First-principles data

Q: What does PBEsol give for MgZrN₂ in P3m1, No. 156?
A: The B0 is 174 GPa.

Task: estimate the HSE06 result for CdTe (cadmium telluride) in R3m, No. 160.
Answer: B0 39 GPa
When CdTe (F-43m) is measured, the bulk modulus is 42.4 GPa.

Q: What does PBEsol give for In2Ga2AsSb3 in P3m1?
A: The B0 is 48 GPa.

Q: What does PBEsol give for Ba₂PtCu in R3m, No. 160?
A: The B0 is 20 GPa.

Q: What does r²SCAN give for MgLa₂SiO₆ in R3̄, No. 148?
A: The B0 is 183 GPa.

Q: What does MACE-MPA-0 (machine-learned potential) give for Hg3WN4 in I-42m?
A: The B0 is 104 GPa.

Task: estimate the PET-OMat-S (machine-learned potential) result for LaMn₂SiN in Cmcm, No. 63.
Answer: B0 151 GPa

Q: What does PBEsol give for LaAuPb in P6₃mc, No. 186?
A: The B0 is 71 GPa.

Task: estimate the MACE-MPA-0 (machine-learned potential) result for FeCoB₂ in Imma, No. 74.
Answer: B0 261 GPa

Task: estimate the SevenNet-l3i5 (machine-learned potential) result for Sr₂Ni₂As₂N in C2/m, No. 12.
Answer: B0 61 GPa

Task: estimate the PBEsol result for BeCd₂Se₂Te in P3m1, No. 156.
Answer: B0 54 GPa

Q: What does EAM (force field) give for Ta8Ni3Pt in Ibam?
A: The B0 is 170 GPa.

Q: What does PBEsol give for BeZn₃S₃Se in Cm, No. 8?
A: The B0 is 78 GPa.

Q: What does r²SCAN give for Mo₂CrMn in Fm3̄m, No. 225?
A: The B0 is 276 GPa.

Task: estimate the EAM (force field) result for Cu₂Co₂Al₇ in C2/m, No. 12 (remark: doubtful: it relaxed to a cell whose proportions differ from the given one's by over 8%).
Answer: B0 81 GPa

Task: estimate the PET-OMat-S (machine-learned potential) result for Zn3Pt2Ga4 in C2/m.
Answer: B0 89 GPa